First-principles data

crystal & space group & case & functional & remark & bulk modulus K [GPa] & measured \\
\hline
ZnGeN$_{2}$ & R$\bar{3}$m, rhombohedral & - & DFT-PBEsol & - & 216 & - \\
2H-WSe$_{2}$ & - & - & rVV10 & - & 51 & bulk modulus = 72 GPa \\
Sn$_{2}$LaKO$_{6}$ & P4/mmm, tetragonal & - & DFT-PBEsol & - & 157 & - \\
Fe & Fm$\bar{3}$m, cubic & - & DFT-PBEsol & doubtful & 306 & Fe (bcc, Im-3m): bulk modulus = 168.3 GPa \\
alpha′-InAg$_{3}$ & Pm$\bar{3}$m, cubic & - & DFT-PBE & - & 79 & - \\
SnHfS$_{2}$Se$_{2}$ & P3m1, trigonal & - & rVV10 & - & 36 & - \\
zinc-blende SiGe & F-43m & - & DFT-PBE & - & 75 & - \\
Ti2Ge2SeS & P4mm & - & PET-OMAD-S (machine-learned potential) & - & 117 & - \\
B3NP2 & P3m1 & - & PET-MAD-S 1.6 (machine-learned potential) & - & 203 & - \\
Ga$_{7}$P$_{4}$As$_{3}$ & R3m, rhombohedral & - & PET-OMat-S (machine-learned potential) & - & 67 & - \\
H$_{2}$PbRu$_{2}$As$_{2}$O$_{10}$ & C2/m, monoclinic & - & PET-OMat-S (machine-learned potential) & not the ground state & 86 & - \\
wurtzite AlSb & - & - & CHGNet 0.3.0 (machine-learned potential) & - & 48 & AlSb (zincblende, F-43m): bulk modulus = 58.2 GPa \\
Ga$_{3}$PSb$_{2}$ & Imm2, orthorhombic & - & DFT-PBEsol & - & 60 & - \\
SnO & Pmn2$_{1}$, orthorhombic & - & rVV10 & - & 20 & SnO (P4/nmm): bulk modulus = 35 GPa (powder, energy-dispersive X-ray diffraction under pressure) \\
HfGe$_{2}$SiO$_{8}$ & Pm, monoclinic & - & MACE-MPA-0 (machine-learned potential) & - & 217 & - \\
AlGaInAs$_{3}$ & Cm, monoclinic & - & PET-OMat-S+D3(BJ) (machine-learned potential) & - & 63 & - \\
ordered Al$_{0.5}$Sc$_{0.25}$In$_{0.25}$N & R3m, rhombohedral & - & PET-MAD-S 1.6+D3(BJ) (machine-learned potential) & - & 235 & - \\
ordered In$_{0.75}$Ga$_{0.25}$As & P$\bar{4}$3m, cubic & - & DFT-PBE & - & 51 & - \\
ordered GeS$_{0.5}$Se$_{0.5}$ & R$\bar{3}$m, rhombohedral & - & SevenNet-l3i5 (machine-learned potential) & - & 55 & - \\
CSi$_{2}$ & P3m1, trigonal & - & PET-OMat-S (machine-learned potential) & - & 130 & - \\
CsCl-type CoSi & Pm$\bar{3}$m, cubic & with the lattice vectors of CoAl & CHGNet 0.3.0 (machine-learned potential) & - & 136 & unstrained CoSi (P213): bulk modulus = 207 GPa \\
CoPtSi$_{2}$ & Pmn2$_{1}$, orthorhombic & - & MACE-MPA-0 (machine-learned potential) & - & 192 & - \\
Zn$_{4}$MgCaAs$_{4}$ & P2/m, monoclinic & - & DFT-PBEsol & - & 66 & - \\
B2 ScAl & Pm-3m & - & PET-OMat-S (machine-learned potential) & - & 77 & - \\